Calculated properties

compound & symmetry & system & expt. & method & result \\
\hline
TaNbCN & P3m1, No. 156 & [0001] axis strained uniaxially by +1.5% & - & PBEsol & average DOS within approximately ±0.2 eV of the Fermi level 0.578 states/eV per atom; mean Fermi speed 3.799 10⁵ m/s; elastic strain energy 2.384 meV/atom; uniaxial tensile stress (negative in compression) 4.118 GPa \\
NiFe₂O₄ (diiron nickel tetraoxide) & Fd3̄m, No. 227 & at 5 GPa & NiFe2O4 (spinel, Fd-3m) at ambient pressure: saturation moment per atom = 0.329 μB (low temperature) & PBE & magnetic moment per atom 0.57 Bohr magnetons per atom \\
orthorhombic nickel monogermanide & - & - & a = 5.381, b = 3.428, c = 5.811 Å (on the paper's own axes) & PBE & a-axis lattice constant 5.401 Å; lattice parameter b 3.478 Å; lattice constant c 5.849 Å; volumetric mass density 7.938 g cm⁻³; avg. NN distance rNN 2.355 Å; minimum first-shell coordination distance d_min of Ni 2.355 Å \\
W2VSi3 & Cm & - & - & PBEsol & average DOS within approximately ±0.2 eV of the Fermi level 0.523 states/eV per atom \\